Computed values

PBE+D3 run on Na4PNCl2 [P3m1, trigonal] finished: density of states within about 0.2 eV of the Fermi level = 0.169 states/eV per atom
r2SCANh run on Ca2TiZrO6 [P4/mmm] finished: calculated smallest direct gap = 3.770 eV
DFT-PBE run on IrNiCu [P3m1] finished: formation energy = 0.06 eV per atom
vdW-DF-cx run on Cu3PO4F3 [R3, rhombohedral], cell parameters taken from Sn3PO4F3 finished: calculated band gap = 0.00 eV
PET-OMat-S (machine-learned potential) run on LaFe3Si2 [P6/mmm, hexagonal] (remark: not the ground state) finished: lowest optical phonon at the zone centre (negative if imaginary) = 88.52 cm⁻¹
DFT-PBE run on Ta2CN [P3m1, trigonal] finished: volume = 13.6 Å³ per atom
DFT (LDA) run on ZrTiO4 [P21212], -0.5% biaxial strain in the (010) plane finished: calculated smallest direct gap = 2.623 eV; vs observed: unstrained ZrTiO4 (alloy, Pbcn): band gap 3.65 eV (diffuse reflectance at room temperature)
PBE+D3(BJ) run on ScB5N6 [R32, rhombohedral] finished: volume = 9.5 Å³ per atom
CHGNet 0.3.0 (machine-learned potential) run on CdZn3S2Te2 [P-4m2, tetragonal], biaxially strained by -0.8% in the (001) plane (remark: doubtful: it relaxed to a cell whose proportions differ from the given one's by over 8%) finished: energy relative to the unstrained cell = 0.383 meV/atom, mean in-plane stress, positive in tension = -0.297 GPa
PET-OMAD-S (machine-learned potential) run on cassiterite (SnO2) finished: shear modulus (Hill average) = 61.44 GPa, Young's modulus (Hill average) = 165.7 GPa, elastic constant C11 = 194.0 GPa, elastic constant C12 = 178.6 GPa, elastic constant C13 = 136.5 GPa, elastic constant C33 = 387.4 GPa; vs observed: shear modulus 101.8 GPa (rutile), Young's modulus 263 GPa (298 K), C11 261.7 GPa (cassiterite (rutile structure), 298 K), C12 177 GPa (single crystal, ultrasonic pulse superposition), C13 155.5 GPa (cassiterite (rutile structure), 298 K), C33 449 GPa (single crystal, ultrasonic pulse superposition)
DFT-PBE run on alpha-AgSbS2 [C2/c] finished: electron effective mass = 0.60 electron masses
r2SCAN+D4 run on 2H-AlN, P = 9 GPa finished: hole mass (harmonic mean over directions) = 0.700 m_e
DFT-PBEsol run on Fe3CoMn3 [Cm, monoclinic], biaxially strained by +1% in the (100) plane (remark: doubtful) finished: lattice constant a = 7.598 Å, lattice constant b = 3.470 Å, lattice constant c = 5.448 Å, density = 9.151 g/cm³, mean distance to the nearest neighbour = 2.404 Å, shortest distance from Mn to its first shell of neighbours = 2.398 Å
r2SCAN+rVV10 run on RuNi2Si6 [I4/mmm, tetragonal] finished: density of states within about 0.2 eV of the Fermi level = 0.296 states/eV per atom
DFT-PBE run on MoReS2Te2, 2D form, uniaxial strain of +2.4% parallel to the shortest primitive vector, no Poisson relaxation (remark: doubtful) finished: work function = 3.66 eV
PET-OMat-S (machine-learned potential) run on B8 AlAs finished: formation energy = -0.20 eV per atom; vs observed: AlAs (F-43m): formation enthalpy -27.8 kcal/mol (298 K)